{"compound": "C6Cl2N4S2", "space_group": "P2_1/c, No. 14", "system": "at 4 GPa", "measured": "C6Cl2N4S2 (P21/c) at ambient pressure: volume 15.53 Å³/atom (293 K, diffraction)", "method": "HSE06+D3", "volume per atom [A^3/atom]": 13.3}
{"compound": "Pt7Mn3", "space_group": "C2/m, No. 12", "system": "-2% uniaxial strain along [010]", "method": "PBEsol", "electronic density of states near the Fermi level (within about 0.2 eV) [states/eV per atom]": 0.856, "near-EF spin polarization [%]": 36.20, "largest local magnetic moment (spin contribution) [μ_B]": 3.703, "energy difference ΔE with respect to the unstrained lattice [meV/atom]": 2.920, "uniaxial stress σ (positive in tension) [GPa]": -3.200}
{"compound": "In2Al3N2Sb3", "space_group": "Cm, No. 8", "method": "PBEsol", "volume per atom [A^3/atom]": 22.3}
{"compound": "Pt3Ir4Fe2", "space_group": "C2/m, No. 12", "method": "r²SCAN", "remark": "not the ground state", "theoretical energy gap [eV]": 0.00}
{"compound": "SnCoNi2", "space_group": "F-43m, No. 216", "method": "MGGAC", "magnetic moment [Bohr magnetons per atom]": 0.52}
{"compound": "V3C2", "space_group": "Cmcm", "method": "PBEsol", "heat of formation [eV per atom]": -0.60}
{"compound": "C6H8Cl2N2Ni", "space_group": "P2/c, No. 13", "system": "at 1.5 GPa", "method": "B3LYP", "theoretical energy gap [eV]": 3.67}
{"compound": "CrRh6Sn", "space_group": "P4/mmm", "method": "PBEsol", "magnetic moment [Bohr magnetons per atom]": 0.08}
{"compound": "CuNiLa2", "space_group": "Amm2, No. 38", "method": "LAK", "electronic density of states near the Fermi level (within about 0.2 eV) [states/eV per atom]": 0.927, "Fermi-surface average of vF [10⁵ m/s]": 3.237}
{"compound": "Be2Cd3Se5", "space_group": "Imm2, No. 44", "method": "HSE06", "volume per atom [A^3/atom]": 23.5}
{"compound": "SnAgScS4", "space_group": "Imma, No. 74", "method": "PET-OMat-S (machine-learned potential)", "heat of formation [eV per atom]": -0.88}
{"compound": "W3V2Nb3", "space_group": "Immm, No. 71", "method": "HSE06", "theoretical energy gap [eV]": 0.00}